Calculated properties

* ScMoC2 (P63/mmc): PBEsol lowest Γ-point phonon frequency excluding acoustic modes (imaginary reported as negative) 118.6 cm-1
* Co2Al2Ge (C2/m): r2SCAN lattice parameter a 6.834 Å, b 3.944 Å, cell length c 4.905 Å, ρ_calc 6.141 g cm⁻³, mean nearest-neighbour (NN) spacing 2.409 Å, mean Ge–neighbor distance (6 nearest neighbors) 2.380 Å
* VWCN (P3m1): PBEsol (remark: doubtful) bulk resistivity at room temperature 22.3 μΩ-cm
* ordered In0.5Al0.5As0.25Sb0.75 (P-4m2): r2SCAN hole effective mass mh* harmonically averaged over directions 0.130 m_e
* tetragonal scheelite bismuth vanadate: HSEsol (remark: without LO-TO splitting) top zone-centre optical mode 869 cm-1; vs observed: BiVO4 (monoclinic scheelite (clinobisvanite), C2/c): highest zone-centre phonon = 826 cm⁻¹ (powder, Raman spectroscopy)
* RuRh2Ag (P3m1): PBEsol+SOC calculated bandgap 0.00 eV
* In2BiPO8 (Immm): MACE-MPA-0+D3(BJ) (machine-learned potential) highest phonon frequency at q = 0 for the cell used in the calculation 735.4 cm-1
* SrMg2CuGa (I4mm), on the lattice of SrMg2AuGa: r2SCAN mean nearest-neighbour (NN) spacing 2.779 Å, mean distance d_avg of the 5 nearest atoms from the Cu site 2.723 Å
* CaSe3 (Aea2): r2SCAN ρ_calc 4.370 g cm⁻³, mean nearest-neighbour (NN) spacing 2.534 Å, lattice parameter a 7.034 Å, b 8.198 Å, cell length c 7.301 Å, mean first-shell distance ⟨R⟩ for the Se site 2.362 Å
* ordered CdNSe0.5S2.5 (P1): HSE06+D3(BJ) calculated bandgap 0.00 eV
* Al2SSe2 (Cc), +2% biaxial strain in (010), no Poisson relaxation: PBEsol static dielectric constant κ 9.2
* Ge3Si4 (R-3m): HSE06 (remark: doubtful: it includes the strain energy of another functional's geometry) enthalpy of formation 0.02 eV atom⁻¹